First-principles data

## BeHgS2 (space group Pmn21), (1 0 0) surface, 7.4 Å slab
vdW-DF3-opt1 results
ionization potential: 6.27 eV

## BaPt2Zn2 (space group I4/mmm), (100) surface, 8.6 Å film
HSE06 results
calculated band gap: 0.00 eV

## Au6AgSn (space group P-6m2), neutral vacancy on the Au sublattice (site 2 of 2), simulation box of 24 atoms
PBEsol results
remark: doubtful
density of states within about 0.4 eV of the Fermi level: 0.290 states/eV per atom

## Fe3Ge (space group Fm-3m)
rMS-RPBEl results
density of states within about 0.4 eV of the Fermi level: 0.871 states/eV per atom
spin polarisation near the Fermi level: -38.79 %
largest spin moment on one atom: 2.533 μB
experimental value: Fe3Ge (Pm-3m): ordered moment 2.2 μB (for Fe, by magnetisation measurements)

## Sr3Sn2O7 (space group Cmcm), substitutional Mn impurity at the Sn site, site fraction 1/8
HSE06 results
calculated widest gap near the Fermi level: 3.550 eV
calculated gap between filled and empty levels: 3.550 eV
net spin moment of the cell: 3 μB
largest spin moment on one atom: 2.781 μB

## V4Ru3Co (space group P4/mmm)
PBEsol+DMFT results
calculated band gap: 0.00 eV

## Nb6VAl (space group Pm-3)
LDA results
density of states within about 0.4 eV of the Fermi level: 1.084 states/eV per atom

## Cr3Al (space group Pm-3n), substitutional In impurity at the Al site, 25% In doping
WC results
density of states within about 0.4 eV of the Fermi level: 0.739 states/eV per atom

## Sc5Ni2Sn (space group Fmmm), Co substituting for Ni, 1 in 8
BLYP results
density of states within about 0.4 eV of the Fermi level: 1.179 states/eV per atom

## ordered MgGa0.5Al1.5O4 (space group R3m), neutral Mg antisite on the Al site, simulation box of 56 atoms
r2SCAN results
net spin moment of the cell: 1 μB
largest spin moment on one atom: 0.175 μB

## CsAlSe2 (space group C2/c)
PBEsol results
static dielectric constant: 8.0

## ordered Al0.5Ga0.5O (space group Imm2)
HSE06 results
volume: 13.1 Å³/atom